Calculated properties

We ran r2SCAN on silver gallium disulfide (space group P3m1) and found that its average volume per atom is 18.9 Å3/atom. Measurements on AgGaS2 (I-42d) find a volume of 21.30 Å³/atom (diffraction). When Cr₂O(PO₄) (space group C2/c) is calculated with r2SCAN+U+rVV10, the net magnetization is 0.00 Bohr magnetons per atom. When a neutral vacant nitrogen site in Ti₄SiN₂ (space group Cmcm) is calculated with r2SCAN, the total magnetic moment difference (cell with one vacancy minus perfect cell) is 0.00 Bohr magnetons. When Pd₄SiAs(114) (space group Pnma) is calculated with r2SCAN, the E_vac − EF is 4.94 eV. We ran r2SCANh on Cu₁₆Mo₈O₃₁S (space group P1) and found that its formation energy from the elements is -1.34 eV/atom. When Ir₃Al (space group Imm2) is calculated with r2SCAN, the compression modulus is 310 GPa. When Fe2BeSi (space group I4/mmm) is calculated with r2SCAN, the shear elastic modulus is 112 GPa and the elastic modulus (E) is 267 GPa. We ran r2SCAN+D4 on germanium diarsenide (space group Pbam) and found that its computed isolated monolayer bandgap is 1.55 eV. When CuGePS (space group Pmn2₁) is calculated with r2SCAN, the D_calc is 4.42 g/cm3, the energy relative to competing phases is 10 meV per atom and the E_coh is 3.81 eV/atom. When the (111) surface of La2MgSnO6 (space group P21/c) is calculated with r2SCAN, the surface formation energy is 1.28 J m-2. When RuGa₂(011) (space group Fddd) is calculated with r2SCAN, the surface formation energy is 1.73 J m-2. We ran r2SCAN on Ga₃₅CrN₃₆ (space group Cm) (remark: the magnetic order is undecided) and found that its net magnetization is 0.04 Bohr magnetons per atom. When a potassium interstitial in In₄As₃P (space group P4̄3m) is calculated with r2SCAN+rVV10, the effective volume of one added potassium atom is 34.2 Å³ and the net cell magnetic moment change ΔM for one added K atom is 0.00 Bohr magnetons. We ran HSE06 on Bi2O2Te (space group I4/mmm) and found that its computed E_gap is 0.35 eV. When Ir₆ZnAl₅ (space group Cmmm) is calculated with r2SCAN, the D_calc is 14.00 g/cm3, the energy relative to competing phases is -9 meV per atom, the E_coh is 6.12 eV/atom and the DOS at the Fermi level is 0.10 per eV per atom. When Na₅BaI₇(130) (space group Cmcm) is calculated with r2SCAN+rVV10, the surface formation energy is 0.24 J m-2. We ran r2SCAN+U+rVV10 on VTcOF5·4H2O (space group P21) (remark: the magnetic order is undecided) and found that its highest magnetic moment on any atom is 1.39 Bohr magnetons, its μ_0M_s is 0.07 T and its E(lowest non-FM order) − E(FM) is -36 meV per magnetic atom. We ran r2SCAN+rVV10 on HgIn₄As₄Se(112̄6) (space group R3m) (remark: perhaps lowered by a distortion) and found that its surface formation energy is 0.76 J m-2. When ScGa (space group Cmcm) is calculated with r2SCAN+rVV10, the compression modulus is 85 GPa. When Hf₇N₈ (space group P1̄) (slab: large) is calculated with r2SCAN, the NH₃ adsorption energy (r2SCAN) is -0.98 eV. When the (10-1) surface of Y3SnTe2 (space group C2/c) is calculated with r2SCAN, the r²SCAN adsorption energy E_ads of molecularly adsorbed NH₃ is -1.09 eV. We ran HSE06 on Cd2Si2As3P (space group C2) and found that its computed smallest direct gap is 1.73 eV, its computed E_gap with SO coupling is 1.69 eV, its D_calc is 4.79 g/cm3 and its energy relative to competing phases is 3 meV per atom. When barium magnesium tetrafluoride (space group Cmcm) is calculated with HSE06, the computed smallest direct gap is 9.54 eV. Experiment gives BaMgF4 (Cmc21) an optical gap of 9.5 eV (absorption onset from transmission and excitation spectra). When CsIrO₄ (space group I4₁/a) is calculated with r2SCAN, the compression modulus is 19 GPa.